Calculated properties

Task: estimate the DFT (PBE) result for ordered Hf0.25Zr0.75Se2 (P-43m).
Answer: computed band gap 0.50 eV

Q: What does DFT (PBE) give for CuFeNdSi3 (P-6m2) (same cell size and shape as NdFeAuSi3)?
A: The spin polarisation near the Fermi level is 74.39 % and the largest spin moment on one atom is 3.059 μB.

Task: estimate the PBE+U result for Na2FeSnO4 (Pmn21).
Answer: formation energy -1.83 eV/atom

Q: What does DFT (r2SCAN) give for AlFeBi2O6 (R3) (remark: not the ground state; doubtful)?
A: The hole mass (harmonic mean over directions) is 4.227 m_e.

Q: What does GFN1-xTB (tight binding) give for ordered Si0.5Ge0.5 (P3m1)?
A: The lowest optical phonon at the zone centre (negative if imaginary) is 47.67 cm⁻¹.

Q: What does PET-MAD-S 1.6 (machine-learned potential) give for CsCl-type AgBr (Pm-3m)?
A: The volume is 23.0 Å³/atom.
As measured, AgBr (Fm-3m) has a volume of 24.07 Å³/atom (diffraction).

Task: estimate the DFT-LDA result for V2Ti4ZrN7 (R3m) (remark: doubtful: it includes the strain energy of another functional's geometry).
Answer: formation energy -1.90 eV/atom

Q: What does DFT (PBE) give for a sheet of WSeTe (remark: doubtful)?
A: The electron affinity is 3.24 eV.

Task: estimate the RPBE result for Ge5Si (Imm2) (-3% uniaxial strain along [100]).
Answer: lowest optical phonon at the zone centre (negative if imaginary) 76.34 cm⁻¹

Task: estimate the PBE0 result for gold(I) iodide (AuI) (P4_2/ncm).
Answer: computed band gap 2.72 eV

Q: What does DFT-LDA give for SnMgO2 (P4mm) (at a pressure of 2 GPa)?
A: The computed smallest direct gap is 1.849 eV.

Task: estimate the HSEsol result for lead scandium niobate (Pb2ScNbO6) (Pmm2).
Answer: computed smallest direct gap 3.488 eV
Experiment gives Pb2ScNbO6 (alloy, Pm-3m) a band gap of 3.2 eV (optical absorption edge).